Computed values

revPBE gives rhombohedral TaNb2ZrN4 (R3m) an average volume per atom of 11.3 Å^3/atom.
WC predicts that hexagonal Ni2In (remark: doubtful) has an electronic density of states near the Fermi level (within about 0.2 eV) of 0.647 states/eV per atom.
In the lab, Rb2Se (Fm-3m) shows a volume of 42.97 Å³/atom (diffraction). DFT-PBEsol predicts that antifluorite dirubidium selenide (Fm-3m) has an average volume per atom of 42.0 Å^3/atom.
DFT-PBE gives tetragonal InAgO (P-42m) a heat of formation of -0.24 eV/atom.
DFT-PBEsol predicts that hexagonal TaInSe2 (P-6m2) (shear strain of +1.5% between the [0001] and [1-100] directions) has a mean distance to the closest neighbouring atom of 2.664 angstrom, a minimum first-shell distance around Ta of 2.572 angstrom and a longest Ta–neighbour distance in the first coordination sphere of 2.572 angstrom.
EAM (force field) gives L12 Cu3Ag (Pm-3m) (under biaxial strain of -2% in the (001) plane) an average volume per atom of 13.1 Å^3/atom.
Experimentally, unstrained ScYO3 (perovskite, Pnma) has a density of 4.931 g/cm³ (from unit-cell volume). DFT-r2SCAN predicts that rhombohedral ScYO3 (R3c) (-0.75% strain applied along the [0001] axis) has a length of lattice vector a of 5.580 angstrom, a c lattice constant of 14.30 angstrom, a ρ of 4.698 g/cm^3, a mean distance to the closest neighbouring atom of 2.104 angstrom, a minimum first-shell distance around O of 2.072 angstrom and a longest O–neighbour distance in the first coordination sphere of 2.359 angstrom.
When unstrained Ge2As2Te5 (trigonal, P-3m1) is measured, a = 4.084, c = 17.01 Å and the density is 6.3 g/cm³ (X-ray density). rev-vdW-DF2 predicts that trigonal Ge2As2Te5 (P-3m1) (under biaxial strain of +3% in the (0001) plane) has a length of lattice vector a of 4.275 angstrom, a c lattice constant of 16.14 angstrom, a ρ of 6.066 g/cm^3, a mean distance to the closest neighbouring atom of 2.952 angstrom, a minimum first-shell distance around Te of 2.892 angstrom and a longest Te–neighbour distance in the first coordination sphere of 3.061 angstrom.
DFT-PBE predicts that MoSb (P-6m2) has an electronic density of states near the Fermi level (within about 0.2 eV) of 0.503 states/eV per atom and a mean magnitude of the group velocity on the Fermi surface of 5.053 10⁵ m/s.
DFT-PBEsol predicts that monoclinic Fe5Ni (C2/m) (+2.4% strain applied along the [010] axis) has an average volume per atom of 11.1 Å^3/atom.
LAK gives tetragonal HfTiVN3 (I4mm) an electronic density of states near the Fermi level (within about 0.2 eV) of 0.472 states/eV per atom.
PET-OMat-S (machine-learned potential) gives a sheet of Bi3SbTe6 (biaxial strain ε∥ = +1.6%) a strain-induced change in total energy of 3.266 meV/atom and a mean in-plane 2D stress (positive = tensile) of 0.946 N/m.
DFT-PBE gives monoclinic In2Ag3Bi2 (C2/m) an average volume per atom of 24.6 Å^3/atom.
In experiments on PdS2 (Pbca), the formation enthalpy is -81 kJ/mol (298 K, thermochemical tables). PET-MAD-S 1.6 (machine-learned potential) predicts that trigonal palladium disulfide (P-3m1) (remark: doubtful: it includes the strain energy of another functional's geometry) has a heat of formation of -0.23 eV/atom.
GW (G₀W₀@PBE) predicts that cubic tripotassium bismuthide (+2% strain applied along the [110] axis) has a calculated bandgap of 0.62 eV.
r2SCAN+D3(BJ) gives trigonal ordered Ga0.5Al0.5Bi (P3m1) an electronic density of states near the Fermi level (within about 0.2 eV) of 0.016 states/eV per atom.